Computed values

| Crystal | Symmetry | System | measured | Method | Remark | Result |
|---|---|---|---|---|---|---|
| Mg₂Mn₂Nb₂O₉ | P-3c1, No. 165 | - | - | hybrid DFT (HSE06) | - | net spin moment 0.00 μB per atom |
| (100) rock-salt thorium monophosphide surface | - | - | - | DFT (r2SCAN) | on (100), next to Th | r2SCAN E_act for H₂_ads dissociation 1.20 eV; kinetic barrier to dissociative adsorption of H₂ gas with the r2SCAN meta-GGA 1.064 eV; final-state energy for H₂ dissociation onto adjacent sites (r2SCAN) 0.74 eV; energy of the H₂ dissociation transition state with the r2SCAN functional 1.06 eV |
| (102) ZrCuSiAs-type LaZnAsO surface | - | - | - | r2SCAN+rVV10 | - | IP 3.79 eV |
| (111) CrB-type scandium monosilicide surface | - | - | - | r2SCAN+rVV10 | - | work function 4.15 eV |
| Zn₂MnTa₂O₈ | C2/c, No. 15 | - | volume = 11.48 Å³/atom (diffraction) | r2SCAN+rVV10 | - | average volume per atom 11.4 Å3/atom |
| CaZn₄O₅ | P3m1, No. 156 | - | - | DFT (r2SCAN) | - | average volume per atom 12.8 Å3/atom |
| HoY₃Fe₄Ge₈O₂₈ | P1, No. 1 | - | - | DFT-PBEsol | 4f moments left out | net spin moment 0.00 μB per atom |
| LiGdTe2 | R-3m | (0001) surface | - | r2SCAN+rVV10 | may be polar | surface energy per unit area 0.80 J/m² |
| BaSn₃O₄ | P-62c, No. 190 | - | - | r2SCANh | - | average volume per atom 19.4 Å3/atom |
| SrCa₆O(PO₄)₄ | R-3m, No. 166 | - | - | DFT (r2SCAN) | - | net spin moment 0.00 μB per atom |
| Sn3SbSe6 | P21/m | neutral Se vacancy | - | r2SCAN+rVV10 | - | total magnetic moment change ΔM upon vacancy formation 0.00 μB |
| LaY3O6 | Ia-3 | (111) surface | - | the study of adsorption in HSE06 (starting from r2SCAN's structures) | - | OH adsorption energy (HSE06) 1.17 eV |
| Ni₂AlO₄ | Fd-3m, No. 227 | - | - | DFT (r2SCAN) | - | ΔE_rxn for sulfiding with H₂S -2.27 eV per H₂S |
| Sc₄Bi₃Te | Cmmm, No. 65 | - | - | r2SCAN+rVV10 | - | enthalpy of formation -0.98 eV atom⁻¹ |
| (110) LiGe₂N₃ surface | Cmc2₁, No. 36 | - | - | r2SCAN+rVV10 | - | electron affinity (semilocal DFT) 2.32 eV; E_vac − E_VBM (semilocal DFT) 5.98 eV |
| (110) TaBeGa surface | Imma, No. 74 | - | - | DFT (r2SCAN) | - | work function 4.06 eV |